ordered SrHf0.25Zr0.25Ti0.5O3 in I4/mmm
functional: LAK
remark: doubtful: it includes the strain energy of another functional's geometry
enthalpy of formation: -3.58 eV per atom

Si5C3Ge2 in Cm, Si-site P (site 5 of 5), 1/15 substitution
functional: DFT-LDA
remark: doubtful: it includes the strain energy of another functional's geometry
energy of substitution: 0.21 eV

B6P5N in P31m
functional: PET-MAD-S 1.6 (machine-learned potential)
V/N: 10.6 A^3/atom

face-centered cubic nickel
functional: r2SCAN meta-GGA
magnetization M: 0.75 μB/atom
lab value: saturation moment per atom 0.62 μB (experimental value quoted from the CRC Handbook)

PdNiGeSi, thin film exposing the (100) face, roughly 8 angstroms thick, using the ordered phase's crystallographic axes
functional: GGA-PBE
average DOS within approximately ±0.2 eV of the Fermi level: 0.443 states/eV per atom

cerium silver copper germanide (CeAgCuGe2) in I-4m2
functional: MACE-MPA-0 (machine-learned potential)
remark: without LO-TO splitting
ω_max(Γ): 235 cm⁻¹

InB3P2Sb2 (11-20) surface in R3m, 9.3-Å-thick slab
functional: optB86b-vdW
calculated direct gap E_g,dir: 0.601 eV

hafnium nickel silicide (Hf3NiSi4) in Pm
functional: r2SCAN meta-GGA
enthalpy of formation: -0.57 eV per atom

β-indium monoselenide, In-site Ge, -4.5% biaxial strain in the (0001) plane, 1/16 doping
functional: r2SCAN+rVV10
remark: doubtful: the moment doesn't fit the electron count, so bands are partly filled on this k-mesh
net spin magnetisation per cell: 0.556 μ_B
largest on-site spin moment: 0.071 μ_B

ordered GaP0.5As0.25Sb0.25 (0 1 0) surface in Cm, 6.0-Å-thick slab
functional: DFT-LDA
VBM depth below vacuum: 5.19 eV

Ti3HfCN3 (11-20) surface in R3m, 4.6-Å-thick slab
functional: r2SCAN meta-GGA
WF: 3.33 eV

cristobalite-type germanium dioxide (0 0 1) surface in P41212, 7.2-Å-thick slab
functional: HSE06@PBE
conduction band minimum below the vacuum level: 5.23 eV

AuCu4Al5 in Cm, (010) surface, 6.2 Å film
functional: GGA-PBEsol
surface energy per unit area: 1.36 J/m^2

GeSi2N4 (0 1 0) surface in P21/m, 5.9-Å-thick slab
functional: GGA-PBEsol
calculated energy band gap: 1.67 eV

LiNbO3-type magnesium metasilicate (11-20) surface, 7.3-Å-thick slab
functional: GGA-PBE
⟨d_NN⟩: 1.732 Å
distance between the top and bottom atomic planes of the slab: 6.904 Å
min. internuclear distance: 1.607 Å

alpha-cadmium sulfate (1 0 0) surface, 6.5-Å-thick slab
functional: r2SCAN meta-GGA
surface energy per unit area: 0.47 J/m^2